At the HSEsol level, a film, in (100) orientation, of Rb$_2$NbO$_3$F (approximately 10 Å thick, with Cs on the outermost Rb sites) shows a calculated smallest direct gap of 2.463 eV.

At the HISS level, the (110) facet of cubic RbKNaSb (F-43m, No. 216) (14.4 Å thick film) shows a calculated smallest direct gap of 0.972 eV.

At the PBEsol level, a film, in (10-11) orientation, of ZrGe$_2$O$_6$ (roughly 12 angstroms thick, using the ordered phase's crystallographic axes, outermost oxygen atoms replaced by sulfur) shows a calculated smallest direct gap of 2.538 eV.

At the sX-LDA level, monoclinic CaTl$_2$Br$_4$ (C2/m, No. 12) shows a calculated smallest direct gap of 3.984 eV.

As measured, bulk ZnAs2 (P21/c) has a band gap of 0.92 eV. According to HSE06, the (001) surface of ZnAs2 (P43212) (9.7 Å film) has a calculated smallest direct gap of 2.159 eV.

At the HSE06 level, the (010) surface of Sc2BiSbO8 (Cmmm) (3.5 Å film) shows a calculated smallest direct gap of 2.519 eV.

At the HSE06+D3 level, rhombohedral CaI$_2$ (R-3m, No. 166) shows a calculated smallest direct gap of 5.238 eV.

In the lab, bulk V2O5 (Pmmn) shows a smallest direct gap of 2.3 eV (powder, diffuse reflectance). At the HSE06 level, the (100) facet of shcherbinaite (V$_2$O$_5$) (5.3 Å thick film) shows a calculated smallest direct gap of 4.395 eV.

At the HSE12 level, a freestanding sheet of monoclinic ordered HfS$_{0.5}$Te$_{1.5}$ (C2/m, No. 12) (N = 3 layers) (remark: doubtful) shows a calculated smallest direct gap of 0.322 eV.

According to HSE06, the (11-20) facet of rhombohedral Al$_5$P$_2$AsSb$_2$ (R3m, No. 160) (6.1 Å thick film) has a calculated smallest direct gap of 0.631 eV.

According to HSE06, the (110) facet of half-Heusler TaCoSn (F-43m, No. 216) (8.3 Å thick film) has a calculated smallest direct gap of 0.379 eV.

At the HSE06 level, Ca2Ti2SnO8 (C2/m) shows a calculated smallest direct gap of 4.864 eV.

At the PBEsol level, orthorhombic Cd$_2$ZnSeTe$_2$ (Cmc2$_1$, No. 36) shows a calculated smallest direct gap of 0.753 eV.

At the HSE06 level, the (100) facet of monoclinic Na$_2$Tl$_3$Br$_5$ (C2/m, No. 12) (12.7 Å thick film) shows a calculated smallest direct gap of 3.838 eV.

According to HSEsol, the (11-20) facet of trigonal MgAcReO$_6$ (P312, No. 149) (7.9 Å thick film) has a calculated smallest direct gap of 2.201 eV.

As measured, Ga0.8Al0.2As (alloy, F-43m) has a band gap of 1.76 eV (film, low temperature, -400 mV bias, photocurrent onset). At the PBEsol level, orthorhombic ordered Ga$_{0.8}$Al$_{0.2}$As (Imm2, No. 44) shows a calculated smallest direct gap of 0.660 eV.

Experiment gives bulk TaNO (P21/c) a smallest direct gap of 2.67 eV (powder, optical). According to HSE12, the (110) facet of β-TaNO (3.5 Å thick film) has a calculated smallest direct gap of 3.269 eV.

According to r2SCAN, the (110) facet of tetragonal LiTlSe$_2$ (I-42d, No. 122) (6.3 Å thick film) has a calculated smallest direct gap of 1.526 eV.

According to HSE06, the (11-20) facet of hexagonal MgMoN$_2$ (P6$_3$/mmc, No. 194) (5.8 Å thick film) has a calculated smallest direct gap of 0.445 eV.

According to HSE06, cubic CsLiSeO$_4$ (F-43m, No. 216) has a calculated smallest direct gap of 6.181 eV.

According to PBEsol, the (100) surface of Cs2PdS2 (Cmc21) (3.7 Å film) has a calculated smallest direct gap of 0.516 eV.

At the HISS level, orthorhombic ZrTi$_2$GeO$_8$ (Cmm2, No. 35) shows a calculated smallest direct gap of 4.107 eV.

According to PBEsol, the (010) facet of monoclinic Mg$_2$AgInS$_4$ (Cm, No. 8) (8.1 Å thick film) has a calculated smallest direct gap of 1.518 eV.

At the HSE12s level, orthorhombic In$_3$Al$_2$N$_2$P$_3$ (Imm2, No. 44) shows a calculated smallest direct gap of 1.027 eV.

At the PBEsol level, the (100) surface of Pd2SeS3 (P21) (5.8 Å film) shows a calculated smallest direct gap of 0.894 eV.

Measurements on bulk AgCl (Fm-3m) find a smallest direct gap of 5.15 eV (single crystal, direct transition at zone centre). According to PBEsol, the (001) surface of rock-salt AgCl (Fm-3m) (16.3 Å film) has a calculated smallest direct gap of 2.167 eV.

According to r2SCAN+D3(BJ)-ATM, the (10-10) surface of CaLa2ZrO6 (R-3) (3.4 Å film) has a calculated smallest direct gap of 3.618 eV.

According to WC, tetragonal BaAl$_2$Te$_4$ (P4/nbm, No. 125) has a calculated smallest direct gap of 1.794 eV.

According to HSE06+D3(BJ), monoclinic AuI (C2/m, No. 12) has a calculated smallest direct gap of 2.417 eV and a hole mass (harmonic mean over directions) of 0.350 m_e.

At the rVV10 level, a freestanding sheet of monoclinic AlPS$_4$ (C2/m, No. 12) (1L) shows a calculated smallest direct gap of 2.066 eV.

According to r2SCAN, scheelite RbReO$_4$ has a calculated smallest direct gap of 4.738 eV.

According to r2SCAN, the (100) facet of tetragonal SrCaTi$_2$O$_6$ (I-42m, No. 121) (5.4 Å thick film) has a calculated smallest direct gap of 3.623 eV.